{"formula": "AlN", "sg": "P42/mnm", "xc": "DFT-HSE06", "calculated lowest direct bandgap [eV]": 5.20, "measured": "AlN (F-43m): smallest direct gap = 5.93 eV (film, spectroscopic ellipsometry)"}
{"formula": "Bi2ZnTiO6", "sg": "Pm", "xc": "DFT-HSE06", "calculated lowest direct bandgap [eV]": 3.93}
{"formula": "AuPTe", "sg": "P2_1", "xc": "DFT-HSE06", "calculated lowest direct bandgap [eV]": 1.19}
{"formula": "Tl4Ba3O5", "sg": "P-3m1", "xc": "DFT-HSE06", "calculated lowest direct bandgap [eV]": 1.95}
{"formula": "CuNiO2", "sg": "I4_1/amd", "xc": "DFT-r2SCAN", "calculated lowest direct bandgap [eV]": 1.25}
{"formula": "Mn3ScO6", "sg": "P1", "xc": "r2SCAN+U+rVV10", "calculated lowest direct bandgap [eV]": 1.16}
{"formula": "BaAlSi5O2N7", "sg": "P1", "xc": "DFT-r2SCAN", "calculated lowest direct bandgap [eV]": 4.91}
{"formula": "BaMg2Sb2", "sg": "P-3m1", "xc": "DFT-HSE06", "calculated lowest direct bandgap [eV]": 2.12}
{"formula": "Sr2MgMn2P2O2", "sg": "I4/mmm", "xc": "DFT-r2SCAN", "calculated lowest direct bandgap [eV]": 1.07}
{"formula": "Mn3FeTe4", "sg": "I-42m", "xc": "r2SCAN+rVV10", "calculated lowest direct bandgap [eV]": 0.66}
{"formula": "WO3", "sg": "P2_1/m", "xc": "DFT-HSE06", "calculated lowest direct bandgap [eV]": 3.60, "measured": "WO3 (P21/c): smallest direct gap = 3.5 eV (direct optical gap, photoelectrochemical)"}
{"formula": "ZrVF6", "sg": "Fm-3m", "xc": "DFT-HSE06", "calculated lowest direct bandgap [eV]": 3.27}